Formula, Symmetry, Case, Functional, Longitudinal speed of sound in a polycrystal [km/s], Transverse speed of sound in a polycrystal [km/s], Elastic Debye temperature [K], experimental value
ZrIr3, Pm-3m, on the lattice of TiIr3, PET-OMAD-S (machine-learned potential), 5.759, 3.185, 437.7, -
Heusler HfPd2Al, "Fm-3m, #225", at 4 GPa, PET-OMAD-S (machine-learned potential), 4.388, 1.591, 215.1, "HfPd2Al (cubic Heusler, Fm-3m) at ambient pressure: Debye temperature = 177 K (calorimetric, heat capacity)"
periclase (MgO), -, +4.5% shear strain between [001] and [110], PBEsol, 9.514, 5.899, 918.6, "MgO (periclase, Fm-3m): transverse speed of sound = 6.05 km/s (298 K, isotropic aggregate (VRH)); unstrained MgO (Fm-3m): Debye temperature = 946 K (calorimetric, low-temperature limit); unstrained MgO (rock salt, Fm-3m): longitudinal speed of sound = 9.71 km/s (polycrystal)"
Si3C5, "P-43m, #215", -, LDA, 12.95, 8.233, 1298, -
antifluorite Na2Se, "Fm-3m, #225", +1% biaxial strain in the (001) plane, PBEsol, 4.079, 2.387, 264.9, -
SrSb, "P-62m, #189", -, PBEsol, 3.592, 2.050, 205.5, -
NaCl-type SrSe, -, +6.75% shear strain between [001] and [110], PBEsol, 4.250, 2.495, 265.9, -
CoTi3, P4/mmm, -, PBEsol, 6.136, 3.112, 426.8, -